Calculated properties

compound, symmetry, case, theory, result, experimental value
Ni2W, "Immm, orthorhombic", -2% biaxial strain parallel to (001), GGA-PBEsol, DOS near E_F (about ±0.2 eV) 0.586 states/eV per atom; mean Fermi speed 4.132 10⁵ m/s; strain energy 15.88 meV per atom; mean in-plane normal stress in the tension-positive convention -10.73 GPa, -
MnCu4In, F-43m, +1% uniaxial strain along [110], r2SCAN+rVV10, DOS near E_F (about ±0.2 eV) 0.319 states/eV per atom; spin polarization around the Fermi energy 27.57 %; maximum atom-resolved spin moment 4.282 μ_B; strain energy 0.565 meV per atom; σ_uniaxial (tensile > 0) 1.384 GPa, "unstrained MnCu4In (P63mc): ordered moment 4.5 μB (for Mn, at 22 K, by neutron diffraction)"
Al3Ag, "Cmcm, orthorhombic", -, r²SCAN, DOS near E_F (about ±0.2 eV) 0.351 states/eV per atom, -
AgIn5, P-62m, -, r²SCAN, "DOS near E_F (about ±0.2 eV) 0.420 states/eV per atom; isotropically averaged Drude plasma energy 8.306 eV; in-plane Drude plasma frequency 8.380 eV; ħω_p,c 8.157 eV; orientation-averaged ρλ product 9.173 10⁻¹⁶ Ω m²; ρλ perpendicular to the c-axis 9.131 10⁻¹⁶ Ω m²", -
SrRhP, P-6m2, -, rMS-RPBEl, DOS near E_F (about ±0.2 eV) 0.849 states/eV per atom, -
IrBa2O4, "I4/mmm, tetragonal", -1% biaxial strain parallel to (110), SG4, DOS near E_F (about ±0.2 eV) 0.517 states/eV per atom; strain energy 2.238 meV per atom; mean in-plane normal stress in the tension-positive convention -2.234 GPa, -
zirconium monotelluride, "Fm-3m, cubic", -, LDA, DOS near E_F (about ±0.2 eV) 0.979 states/eV per atom; mean Fermi speed 5.895 10⁵ m/s; energy relative to the P-6m2 phase 432.5 meV per atom, -
Ti4Sc2C3, "C2/m, monoclinic", -, HSE06, DOS near E_F (about ±0.2 eV) 0.483 states/eV per atom; G_Hill 74.95 GPa; isotropic Young's modulus in the Voigt–Reuss–Hill (VRH) scheme 185.4 GPa; ν_H 0.237; aggregate compressional wave velocity V_P 7.297 km s⁻¹; polycrystalline transverse sound velocity 4.285 km s⁻¹, -
Ir2TaMg, "Fm-3m, cubic", -, HSE06, DOS near E_F (about ±0.2 eV) 0.705 states/eV per atom; mean Fermi speed 4.385 10⁵ m/s, -
CuCaSi3, "I4mm, tetragonal", -, r²SCAN, "DOS near E_F (about ±0.2 eV) 0.187 states/eV per atom; isotropically averaged Drude plasma energy 5.760 eV; in-plane Drude plasma frequency 6.792 eV; ħω_p,c 2.694 eV; orientation-averaged ρλ product 17.41 10⁻¹⁶ Ω m²; ρλ perpendicular to the c-axis 13.02 10⁻¹⁶ Ω m²", -
VTa2C, "P63/mmc, hexagonal", with the lattice vectors of Ta2AlC, r²SCAN, DOS near E_F (about ±0.2 eV) 0.528 states/eV per atom; spin polarization around the Fermi energy 29.40 %; maximum atom-resolved spin moment 1.863 μ_B, -
rock salt zirconium nitride, -, -3% [111] uniaxial strain, LDA, DOS near E_F (about ±0.2 eV) 0.301 states/eV per atom; mean Fermi speed 10.64 10⁵ m/s; strain energy 11.37 meV per atom; σ_uniaxial (tensile > 0) -10.32 GPa, -
Au2CuAsSe4, "I-42m, tetragonal", -, TM, DOS near E_F (about ±0.2 eV) 0.451 states/eV per atom, -
PtTe5, "P2/m, monoclinic", +1.12% [010]/[100] shear strain, HSE06, DOS near E_F (about ±0.2 eV) 0.114 states/eV per atom; strain energy 0.415 meV per atom; stress in shear 0.406 GPa, -
SnTi4PN2, "P-6m2, hexagonal", -, GGA-PBEsol, DOS near E_F (about ±0.2 eV) 0.522 states/eV per atom, -
RhP, P63/mmc, -, HISS, DOS near E_F (about ±0.2 eV) 0.410 states/eV per atom; mean Fermi speed 7.695 10⁵ m/s, -
AlB2-type ScB2, P6/mmm, -1.5% uniaxial strain along [0001], rVV10, DOS near E_F (about ±0.2 eV) 0.303 states/eV per atom; mean Fermi speed 5.929 10⁵ m/s; strain energy 2.665 meV per atom; σ_uniaxial (tensile > 0) -5.567 GPa, -
CuNiZr4, "Cmmm, orthorhombic", with the lattice vectors of Zr4PdCu, HSE06, DOS near E_F (about ±0.2 eV) 0.485 states/eV per atom, -
Ir2CaAs2, "I4/mmm, tetragonal", -, MS2, DOS near E_F (about ±0.2 eV) 0.385 states/eV per atom, -
ZrPtSe2Te2, P3m1, -, rVV10, DOS near E_F (about ±0.2 eV) 0.235 states/eV per atom; G_Hill 23.43 GPa; isotropic Young's modulus in the Voigt–Reuss–Hill (VRH) scheme 58.54 GPa; C11 106.4 GPa; C12 31.37 GPa; C13 19.64 GPa, -
CuLaGe3, "I4mm, tetragonal", -, r2SCAN+rVV10, DOS near E_F (about ±0.2 eV) 0.322 states/eV per atom, -
Al4CuRh, "P3m1, trigonal", -, WC, DOS near E_F (about ±0.2 eV) 0.408 states/eV per atom, -
Li7Sb, "P-6m2, hexagonal", with the lattice vectors of Mg7Sb, HSE06, DOS near E_F (about ±0.2 eV) 0.216 states/eV per atom, -
Ag2Au2CaBa, "P-3m1, trigonal", at 2 GPa, MS-B86bl, DOS near E_F (about ±0.2 eV) 0.301 states/eV per atom, -
BAl3Sb4, "R3m, rhombohedral", at 1.5 GPa, SCAN, DOS near E_F (about ±0.2 eV) 0.030 states/eV per atom, -
ScZrAl, P4/nmm, -, mBEEF, DOS near E_F (about ±0.2 eV) 0.748 states/eV per atom, -
InIr2Mg, "Fm-3m, cubic", -, r2SCAN+rVV10, DOS near E_F (about ±0.2 eV) 0.269 states/eV per atom; mean Fermi speed 9.683 10⁵ m/s, -
CuRhZrSc, "F-43m, cubic", +1.5% biaxial strain parallel to (001), r²SCAN, DOS near E_F (about ±0.2 eV) 0.700 states/eV per atom; mean Fermi speed 4.137 10⁵ m/s; strain energy 3.866 meV per atom; mean in-plane normal stress in the tension-positive convention 2.365 GPa, -
Nd2AuZnSi2, P-6m2, at 6 GPa, r²SCAN, DOS near E_F (about ±0.2 eV) 1.513 states/eV per atom; spin polarization around the Fermi energy 93.04 %; maximum atom-resolved spin moment 3.071 μ_B, -
V2GeN, P63/mmc, on the lattice of Ti2GeN, rev-vdW-DF2, DOS near E_F (about ±0.2 eV) 1.023 states/eV per atom, -
Bi2Mn2Sr, "P-3m1, trigonal", with the lattice vectors of CaMn2Bi2, GGA-PBEsol, DOS near E_F (about ±0.2 eV) 1.305 states/eV per atom; spin polarization around the Fermi energy -53.28 %; maximum atom-resolved spin moment 3.745 μ_B, -
Ag4CaSb2, "R-3m, rhombohedral", -, optB88-vdW, DOS near E_F (about ±0.2 eV) 0.168 states/eV per atom, -